Compound & Symmetry & System & Theory & Result & measured \\
\hline
CsIn2SnGe3Te2 & Amm2 & - & DFT (PBEsol) & density ρ 5.44 g cm⁻³; density of states at the Fermi level 0.23 per eV per atom & - \\
LiCuSb & R-3m & - & r2SCAN meta-GGA & calculated E_gap 0.0 eV & - \\
Ni7P4 & P-43m & - & DFT (PBEsol) & atomic volume 12 Å^3/atom & - \\
CaZn2SiH2 & P-3m1 & - & r2SCAN meta-GGA & atomic volume 15 Å^3/atom & - \\
Zn2AlSbSe2 & Imm2 & - & a calculation of effective masses (r2SCAN on HSE06's structure, without spin-orbit coupling) & mean hole effective mass m_h* 0.37 m₀; electron density-of-states effective mass 0.13 m₀; electron effective mass in the lightest direction 0.13 m₀; maximum directional electron effective mass 0.15 m₀; splitting between the lowest and next conduction bands at the conduction band minimum 1.76 eV; hole DOS mass 1.72 m₀ & - \\
BaNb5O8 & P4/m & - & r2SCAN, from the optical spectrum & plasma frequency of the Drude term 2.32 eV & - \\
KHF2 & Pnnm & - & r2SCAN meta-GGA & density ρ 2.02 g cm⁻³; signed distance to the hull of all other phases (positive above) 16 meV/atom; atomization energy per atom 3.65 eV per atom & KHF2 (tetragonal, I4/mcm): density 2.37 g/cm³ (298 K) \\
KSnAsS & P3m1 & - & r2SCAN meta-GGA & magnetic moment 0.0 μB per atom & - \\
Au2Al & Pnma & - & r2SCAN meta-GGA & atomic volume 16 Å^3/atom & - \\
LuAuSi & P-6m2 & element: Au & PBEsol, harmonic & PBEsol rms displacement of Au along one axis at 298 K 0.078 Å & - \\
Ag3SI & R3 & - & r2SCAN with spin-orbit coupling & fraction of the CBM spin texture along a single axis (r2SCAN) 36 %; spin splitting at the bottom of the conduction band with the r2SCAN meta-GGA 0.000 meV; valence-band-edge spin splitting calculated with r²SCAN 217 meV; Rashba coupling strength α_R at the bottom of the conduction band in r2SCAN 0.06 eV Å; ΔE_valley (VBM, r2SCAN) 217 meV & - \\
orthorhombic perovskite SrZrO3 & Pnma & - & r2SCAN meta-GGA & ε_inf 4.25; min ω_opt(Γ) 95 cm-1; top of the phonon spectrum at Γ with the LO–TO correction applied 787 cm-1; mean polar phonon frequency 164 cm-1 & - \\
ZrGeSb & P4/nmm & - & linear response in PBEsol & electron-phonon coupling constant λ 0.31 & - \\
RaBe2Cl6 & C2 & - & r2SCAN+rVV10 & atomic volume 23 Å^3/atom & - \\
Li2Ti2CO2 & R-3m & - & r2SCAN+rVV10 & solar absorptivity of a planar surface 49 %; localised surface plasmon Q factor (−ε_1/ε_2) for 633 nm light 0.00; R(633 nm) 41 %; reflectance contrast between polarisations at 633 nm 6 points & - \\
La2MgCu2 & Cmmm & - & r2SCAN meta-GGA & density ρ 5.72 g cm⁻³; signed distance to the hull of all other phases (positive above) -7 meV/atom; atomization energy per atom 3.65 eV per atom; density of states at the Fermi level 0.73 per eV per atom & - \\
Pb5O3(CO3)2 & P2_1/c & - & r2SCAN+rVV10 & magnetic moment 0.0 μB per atom & - \\
Sr(OH)2 & P-3m1 & - & r2SCAN+rVV10 & electron density-of-states effective mass 0.47 m₀; electron effective mass in the lightest direction 0.46 m₀; maximum directional electron effective mass 0.51 m₀; splitting between the lowest and next conduction bands at the conduction band minimum 3.67 eV; hole DOS mass 3.96 m₀; hole effective mass in the lightest direction 1.85 m₀ & - \\
V3Re3OsSi & R-3m & - & PBEsol with the coupling to phonons & linear specific heat coefficient 9.38 mJ/(mol K²) & - \\
Ba2H2ICl & P4mm & - & r2SCAN+rVV10 & E_form -1.7 eV per atom & - \\
SrPt3Ga2 & P6/mmm & - & anisotropic Eliashberg theory in PBEsol & T_c obtained by solving the anisotropic Eliashberg equations 0.0 K & - \\
CoCu2AgAu7O2 & R3m & - & r2SCAN+rVV10, from the Fermi surface & mean free-carrier plasma frequency ω_pl 6.41 eV & - \\
GaTeCl & Pnnm & - & r2SCAN+D4 & minimum energy spacing between the highest and second-highest valence bands near the band edge 0.00 eV; hole effective mass in the lightest direction 0.21 m₀; effective hole mass m_h* along the direction of largest mass 3.02 m₀; energy separation between the highest and second-highest valence bands at the VBM k-point 0.15 eV; valence-band effective mass ratio of the heaviest to the lightest in-plane direction 4.5; smallest effective mass of holes parallel to the layers 0.21 m₀ & - \\
Ba2BiTaO6 & R-3 & gap: HSE06, wavelength: 589, thickness: 500 & HSE06 (with PBE's spin-orbit coupling added) & calculated difference between the minimum direct and fundamental band gaps including spin–orbit coupling 0.03 eV & - \\
Sr3Hg11Te2 & R-3m & - & r2SCAN+rVV10 & majority-minus-minority spin polarisation of the current 0.0 %; root-mean-square Fermi speed ⟨v_F²⟩^(1/2) 8.70 10⁵ m/s; minimum directional plasma frequency 0.53 eV; ρ × λ 27.3 10⁻¹⁶ Ω m²; (ρλ)_min (best transport axis) 18.4 10⁻¹⁶ Ω m²; ρ_0λ along the worst transport axis 881.7 10⁻¹⁶ Ω m² & - \\
Ti3B2C2 & R-3m & - & r2SCAN meta-GGA & density ρ 4.74 g cm⁻³; signed distance to the hull of all other phases (positive above) 10 meV/atom; atomization energy per atom 6.98 eV per atom; density of states at the Fermi level 0.13 per eV per atom & - \\
TaS2 & P6_3/mmc & - & DFT-LDA & atomic volume 18 Å^3/atom & volume 19.18 Å³/atom (diffraction) \\
β-CsBiS2 & P2_1/c & - & r2SCAN+rVV10 & density ρ 5.07 g cm⁻³; atomization energy per atom 3.27 eV per atom & - \\
TlTaOI4 & C2 & - & r2SCAN+rVV10 & ε_s 19 & - \\
RbClO4 & I4_1/amd & - & r2SCAN meta-GGA & magnetic moment 0.0 μB per atom & - \\
Na2CrSe2 & Ibam & - & r2SCAN+rVV10 & largest local moment 3.24 μB; μ_0M_s 0.00 T; lowest energy among non-FM spin configurations, referenced to FM -98 meV per magnetic atom & - \\
LiThGeH & P-6m2 & - & r2SCAN meta-GGA & E_form -0.8 eV per atom & - \\